Simulation summary

Task: estimate the HSE06@PBE result for a nanosheet of ordered InTe0.5Se0.5 in #156 (1-layer).
Answer: calculated electronic band gap 1.79 eV

Task: estimate the LAK result for Ga substituting for Cu in CuO in P63mc (25% Ga) (remark: doubtful).
Answer: DOS within ~0.4 eV of E_F 0.624 states/eV per atom

Task: estimate the PBE0@PBE result for the neutral point defect Al_P (site 1 of 3) in ordered AlP0.75As0.25 in #6 (simulation box of 32 atoms) (remark: doubtful).
Answer: calculated widest gap in the density of states around E_F 1.162 eV

Task: estimate the HSEsol result for a sheet of Sb2Se3 in Pnma (1 layer).
Answer: calculated electronic band gap 1.34 eV
In the lab, bulk Sb2Se3 (Pnma) shows a band gap of 1.2 eV (300 K).

Q: What does HSE06 hybrid DFT give for CrGeTe2 in #58?
A: The max. atomic spin moment m_s is 3.957 μ_B.

Q: What does DFT (PBEsol) give for a neutral C interstitial in CaMg14Mn in Amm2 (32-atom cell, from the pure elements)?
A: The E_form is 0.51 eV.

Q: What does DFT (PBE) give for a (001)-oriented surface of rock-salt lithium bromide (slab thickness = 13.8 Å)?
A: The calculated electronic band gap is 4.86 eV.
In the lab, bulk LiBr (rock salt, Fm-3m) shows a band gap of 7.6 eV (mostly low-temperature values).

Task: estimate the DFT-LDA result for the neutral point defect V_Ti in TiMoSeTe3 in #156 (24 atoms per supercell, pure elements as reference) (remark: doubtful: it includes the strain energy of another functional's geometry).
Answer: E_form 3.65 eV

Task: estimate the r2SCAN meta-GGA result for strontium hexaboride in #221.
Answer: formation energy per atom -0.53 eV atom⁻¹
Measurements on it find a formation enthalpy of -50.4 kcal/mol (298 K).

Q: What does DFT (PBE) give for the neutral point defect O_i in iron in #139 (32 atoms per supercell, pure elements as reference)?
A: The E_form is -0.09 eV.

Q: What does DFT (PBEsol) give for pyrophanite (manganese titanate) in #148 (remark: not the ground state)?
A: The ρ is 4.747 g/cm^3, the mean nearest-neighbour distance is 1.925 Å, the cell parameter a is 5.107 Å, the length of lattice vector c is 14.01 Å and the average distance from Mn to its 6 nearest neighbors is 2.142 Å.
Experimentally, it has a density of 4.54 g/cm³ (pyrophanite, specific gravity of mineral) and a = 5.155, c = 14.18 Å (pyrophanite, ilmenite type, 298 K, X-ray diffraction).

Q: What does DFT-LDA give for a (100)-oriented surface of ordered In0.5Ga0.5P in #31 (slab thickness = 6.0 Å) (remark: doubtful: it includes the strain energy of another functional's geometry)?
A: The E_surf is 0.80 J/m².

Q: What does PBE+D3 give for a sheet of Sb4S3Te3 (remark: doubtful)?
A: The VBM depth below vacuum is 5.98 eV.

Task: estimate the r2SCAN meta-GGA result for a neutral Hf vacancy in ε-HfH2 in I4/mmm (48-atom cell, H-rich).
Answer: E_form -0.07 eV

Q: What does MACE-MPA-0+D3(BJ) (machine-learned potential) give for In substituting for Zn in ZnTiO3 in P-1 (1 in 6)?
A: The substitutional energy is -0.18 eV.

Task: estimate the PBE0 result for a neutral Ge vacancy (site 2 of 7) in Ge7Si3 in P1 (30-atom cell) (remark: doubtful: the moment doesn't fit the electron count, so bands are partly filled on this k-mesh).
Answer: calculated E_LUMO − E_HOMO 0.000 eV, net spin magnetisation per cell 1 μ_B and max. atomic spin moment m_s 0.134 μ_B

Task: estimate the PBE0@PBE result for a (010)-oriented surface of silica in #9 (slab thickness = 13.2 Å).
Answer: calculated minimum direct energy gap 4.304 eV
Experimentally, bulk SiO2 (P42/mnm) has an optical gap of 8.75 eV (single crystal, 290 K, optical absorption threshold).

Task: estimate the DFT (PBE) result for VTiSi2 in Pmmm.
Answer: cell parameter a 3.439 Å, length of lattice vector b 3.770 Å and length of lattice vector c 4.260 Å

Q: What does HSE06 hybrid DFT give for the point defect As_S in ordered HfS0.5Se1.5 in #156 (1 out of 4)?
A: The calculated widest gap in the density of states around E_F is 0.416 eV and the calculated E_LUMO − E_HOMO is 0.000 eV.
When undoped HfS0.5Se1.5 (alloy, P-3m1) is measured, the band gap is 1.35 eV (300 K, optical absorption edge).

Q: What does HSE06 hybrid DFT give for orthorhombic CsPbBr3 in Pnma?
A: The calculated electronic band gap is 3.70 eV.

Q: What does PET-OMat-S (machine-learned potential) give for YHfZrTi in #8?
A: The formation energy per atom is 0.14 eV atom⁻¹.

Task: estimate the DFT (PBEsol) result for the neutral point defect Se_Mg in B3 magnesium selenide (simulation box of 32 atoms).
Answer: mean radial displacement of the defect's first coordination shell (positive outward) 0.117 Å and largest displacement magnitude among host-lattice atoms 0.174 Å

Q: What does DFT (PBEsol) give for W2NiAl5 in P4/mmm (remark: doubtful)?
A: The DOS within ~0.4 eV of E_F is 0.485 states/eV per atom and the spin polarization around the Fermi energy is -11.49 %.

Q: What does optB86b-vdW give for WHfS2Se2 in #6?
A: The DOS within ~0.4 eV of E_F is 0.539 states/eV per atom.